[harmonic transition-state theory on rev-vdW-DF2] loss of I from Al(N(CH3)2)I* to form Al(N(CH3)2)* and I* on the mixed Al/Sc termination of Al3Sc(111) (remark: this method missed its lab check on barriers): log10 k_f(200 °C) in s⁻¹ = 11.0, log10 k_f(300 °C) in s⁻¹ = 11.5, log10 k_f(400 °C) in s⁻¹ = 11.9, common logarithm of the rate constant of the back reaction in s⁻¹ per site, at 300 °C and unit coverages = 10.9
[RPBE] fcc Cu, substitutional vanadium atom (remark: the same calculation in PBEsol missed its lab check): principal value of the isotropic elastic dipole tensor, P (positive = expansive) = 2.7 eV
[DD-r²SCAN] m-HfO2, Rh at an interstitial site, total spin moment of 1 μB in the +4 charge state and 0 μB in the +3 charge state (remark: an unsure charge correction; such values missed their lab check): structural relaxation energy of the q = +4 state from the atomic positions of the q = +3 state = 0.81 eV, Huang–Rhys factor on the q = +4 potential energy surface, starting from the q = +3 structure = 17, effective phonon frequency ħΩ for charge state +4 in the +4/+3 configuration coordinate diagram = 38 meV, structural relaxation energy of the q = +3 state from the atomic positions of the q = +4 state = 0.85 eV, Huang–Rhys factor on the q = +3 potential energy surface, starting from the q = +4 structure = 19, effective phonon frequency ħΩ for charge state +3 in the +4/+3 configuration coordinate diagram = 37 meV
[PBE0-D3(BJ)//ωB97X-D3(BJ)] gas-phase reaction CH3C(O)OH + Si(NH2)4 → NH3 + Si(NH2)3(OC(O)(CH3)), second reactant: a molecular model of an amino group; surface modeled: silicon nitride (remark: not checked against measurements): enthalpy change from reactants to products at 298 K = -42.3 kJ mol⁻¹
[ωB97M-V/SMD//B3LYP-D4] reaction in water in which H2SO5 oxidizes the Si–C bond of Si(OH)3-CH3 (a molecular model of an organosilicate low-k material), +3 explicit H2O, [preassociated etchant] = 1 M, stepwise oxidation (remark: this method missed its lab check; probably too high, as this functional overestimates saddles with a long O-O bond): gas-phase electronic energy component of the Gibbs free energy of activation at 25 °C = 117.9 kJ mol⁻¹, continuum solvation correction ΔΔG_solv to the free-energy barrier at 25 °C = -21.0 kJ mol⁻¹, zero-point vibrational energy (ZPVE) contribution to the Gibbs energy of activation at 25 °C = 7.1 kJ mol⁻¹, thermal contribution to the activation enthalpy (excluding zero-point energy) at 25 °C = -4.9 kJ mol⁻¹, entropic contribution (−TΔS‡) to the Gibbs free energy of activation at 25 °C = 62.9 kJ mol⁻¹
[RPBE on r²SCAN+rVV10 geometries] short-circuited Mo(110)/Pca2_1-Hf0.5Zr0.5O2(001)/Mo(110) heterostructure, 8 cation planes thick, ordered alloy, bcc Mo strained to fit the film, abrupt single-domain model, polarization counted from cubic fluorite, polarized from bottom to top, with one O vacancy between cation planes 5 and 6 from the bottom, on a site that is fourfold in the bulk, one per 79 Å², neutral cell (remark: not checked against measurements): defect formation energy of the vacancy (chemical potential from O2 at 0 K, no correction applied) = 5.50 eV
[r2SCAN] low-density amorphous InGaZnO4 (5.53 g/cm³), In atom (neighbours O at 2.08, 2.12, 2.13, 2.15 and 2.25 Å; nearest metal Zn at 2.95 Å; 6.61 Å from the defect) at an O vacancy holding one H (charge 0; as H on metal; the missing O was bonded to 1 In, 1 Ga and 1 Zn; nearest metals Zn at 1.8 Å, In at 2.4 Å, Ga at 2.8 Å, In at 3.2 Å and Zn at 3.4 Å) (remark: not checked against measurements; a learned potential made the glass; it may ionize in a larger cell; this method's Ga and In couplings were 30 to 70% too small in two measured radicals; the isotropic part lacks core polarization; this form is never the stable one in HSE06): ¹¹⁵In isotropic hyperfine coupling constant = 65.0 MHz, smallest-magnitude eigenvalue of the In-115 hyperfine matrix = 64.7 MHz, principal ¹¹⁵In hyperfine coupling constant of intermediate magnitude = 64.9 MHz, largest-magnitude principal value of the ¹¹⁵In hyperfine tensor = 65.2 MHz
[HSE06] sphalerite TeZn, Ge replacing Te, chemical potentials referenced to the elemental phases (remark: not checked against measurements): midgap formation energy = 2.86 eV, most stable charge state with the Fermi level at midgap = -1 e, defect formation energy at the valence band maximum (q = +1) = 3.10 eV, defect formation energy at the valence band maximum (q = 0) = 3.42 eV, defect formation energy at the valence band maximum (q = -1) = 4.03 eV, defect formation energy at the valence band maximum (q = -2) = 5.24 eV
[r²SCAN+rVV10] amorphous sp²-bonded BN, reaction B-N + H2 → B-H + H-N of one molecule with one B-N bond, at one 1.46 Å bond picked as typical, with the attacked B bonded to 3 N, and the leaving N to 3 B at angles of 119° and 129° to the bond, before the molecule comes (remark: the glass is a bond-switching model): partial charge of the attacked boron from Bader analysis = 2.26 e, Bader charge on the leaving N atom = -2.28 e
[HSE06] sinoite (N2OSi2), silicon–oxygen divacancy, charge 0, spin 1, about C1 symmetry, nucleus: N with 2 Si at 1.65 to 1.66 Å, 3.04 Å from the atom with the most spin (remark: the ground state is unsure): isotropic hyperfine parameter A_iso of ¹⁴N = 27.3 MHz, ¹⁴N dipolar HFCC A_dip (A∥ = A_iso + 2A_dip) = 4.80 MHz, quadrupolar coupling constant C_Q for nitrogen-14 = -1.86 MHz, asymmetry parameter η = 0.52, atomic spin population (Voronoi partitioning) = 0.209 electrons, s contribution to the site's PAW-sphere spin magnetisation = 0.021 electrons
[harmonic transition-state theory on rev-vdW-DF2] elementary step HI* + O* → OH* + I* on NiAl(110) with mixed Al/Ni termination (remark: this method missed its lab check on barriers; no saddle, as the path falls straight to the products): log10 of the forward rate constant in s⁻¹ at 200 °C, per site at unit coverages = 11.5, log10 of the forward rate constant in s⁻¹ at 300 °C, per site at unit coverages = 11.5, log10 of the forward rate constant in s⁻¹ at 400 °C, per site at unit coverages = 11.5, common logarithm of the rate constant of the back reaction in s⁻¹ per site, at 300 °C and unit coverages = 2.9
[RPBE//rev-vdW-DF2] CdCl2-type I2Ni [R-3m] (remark: open d shells are described poorly without a U; only collinear orders in a small cell were searched): net magnetic moment per f.u. = 0.00 μB, maximum on-site magnetic moment = 1.24 μB; vs expt.: ordered moment 1.6 μB (for Ni, 4.2 K, neutron diffraction)
[RPBE//rev-vdW-DF2] IrCl(CO)3* + Zn(C2H5)* → Zn(C2H5)Cl* + Ir(CO)3* on Ir(111) (remark: no saddle, and the path may rise further; the top lies below the separated reactants or products): maximum energy along the proposed reaction path, relative to the separately adsorbed reactants = -0.07 eV
[transition-state theory on optB88-vdW//r²SCAN+rVV10] amorphous Si3N4 with 4.3×10¹⁴ cm⁻² NH2 and 4.3×10¹⁴ cm⁻² NH, reaction N-H* + MoCl5 → N-MoCl4* + HCl at a full inhibitor layer of acetic acid (bound by AcOH + NH2* → C2H3O2* + NH3; 4.3 per nm²), less one molecule per cell,, supercell area 1.16 nm², p_gas = 10 Pa (remark: not checked against measurements; a higher saddle may lie on the way; from a constrained structure, not a true saddle; its edge-sharing tetrahedra may be unusually reactive; one patch of a glass that a learned potential made; the by-product is still bonded; the slab has a lower form; with estimated vibrations): lg(k_rev/s⁻¹), T = 400 °C = 9.4
[LDA] rutile TiO2 supercell (8 formula units) with 3 Hf substituting for Ti, one quasi-random cell, stress-free, space group Imm2, the ideal rutile cell's axes a ≤ b, single domain at 0 K and fixed strain (remark: the same calculation in r2SCAN+rVV10 missed its lab check; the cell is polar, so this may be a frozen ferroelectric's response; undoped rutile TiO2 comes out much too soft): smallest principal static dielectric constant ε_s,min = 44.9, intermediate principal component of the diagonalized static dielectric tensor = 72.2, static dielectric constant κ along the highest-permittivity principal axis = 77.0
[HSE06] interstitial O in amorphous In-Zn oxide (In:Zn = 2:1) (remark: a learned potential made the glass; not checked against measurements, and a related check on crystals missed): spread (1σ) of the 0/-2 defect transition level over sites = 0.16 eV, std. dev. among sites of the 0/-2 transition energy level w.r.t. the VBM = 0.16 eV
[PBE0-D3(BJ)//ωB97X-D3(BJ)] dissociative electron capture by gaseous TaF5(PH3) to give TaF4(PH3) + F⁻ (remark: not checked against measurements): thermochemical threshold E_th(0 K) = 2.81 eV
[HISS] N vacancy near the Si3N4/GaN interface, polar faces of GaN, interface 2 between GaN (N face, (000-1)) and amorphous Si3N4, 5.3 Å into the Si3N4, 3 Si nearest neighbours (remark: one site in one model; includes a wider rearrangement of the stack; the defect moves or rebonds away from this site; the same calculation in HSE06 missed its lab check): (+1/0) charge transition level above the VBM of GaN = 2.70 eV
[ωB97X-D3(BJ)] gaseous TaH, name: tantalum monohydride (remark: a ground state's spin is unsure): R_Ta–H = 1.749 Å
[PBEsol] HfO2 (polar orthorhombic Pca2₁) doped with Ca on 6.25% of the cation sublattice and charge-balanced by vacancies on 3.12% of O sites, (001)-oriented film, ε = +2% (biaxial), one Hf30Ca2O62 special quasirandom structure, monodomain, x1 along the long cell axis, x3 along P referenced to fluorite (remark: not checked against measurements): elastic tensor component C44 = 77 GPa, elastic tensor component C55 = 58 GPa, elastic tensor component C66 = 90 GPa
[rev-vdW-DF2//r²SCAN+rVV10] amorphous Ta2O5 with 4.7 OH/nm², reaction Mo(NMe2)4 → Mo(NMe2)3* + NMe2* (with one of the surface's OH2 pulled off it and onto the Mo in the product's settled form; Mo(NMe2)4 = tetrakis(dimethylamido)molybdenum), surface cell area 1.27 nm² (remark: not checked against measurements; one patch of a glass that a learned potential made; the slab has a lower form): ΔE_r for forming the adsorbed products from the non-interacting reactants, with the surface annealed = -1.29 eV
[r²SCAN+rVV10 on r²SCAN geometries] clean ZrN(100) surface, recoil ejection of N from the surface, primary knock-on atom N in the topmost position, 5 N–Zr bonds to the slab, directed along the normal toward vacuum, 0.84 nm² cell, 0 K (remark: not checked against measurements): neutral N removal energy at frozen geometry = 8.50 eV
[r2SCAN] amorphous phase of In-Ga-Zn-O with 3:1:1 cation stoichiometry, O atom (neighbours In at 2.08 Å (which has 5 O), In at 2.20 Å (5 O), In at 2.26 Å (6 O), Zn at 2.43 Å (5 O); 2.67 Å from the defect) at interstitial H (charge -1; as H on metal; nearest metals In at 1.8 Å, Zn at 1.9 Å, Ga at 2.7 Å, In at 2.9 Å and In at 3.3 Å) (remark: not checked against measurements; a learned potential made the glass; usually not the lowest form at this charge; without the cell's charged background, about 0.2 eV higher per unit of positive charge; with the core hole its sign may differ): initial-state O 1s binding energy relative to the average for oxygen in the defect-free film = -0.42 eV, initial-state oxygen 1s core-electron binding energy minus that of the same atom without the defect = -0.39 eV
[transition-state theory on PBE0-D3(BJ)] gas-phase reaction SiMe3(nPr) → SiHMe3 + propene (remark: not checked against measurements): log10 of the high-pressure-limit rate constant in s⁻¹ at 200 °C = -25.7, log10 of the high-pressure-limit rate constant in s⁻¹ at 300 °C = -18.9, log10 of the high-pressure-limit rate constant in s⁻¹ at 400 °C = -14.1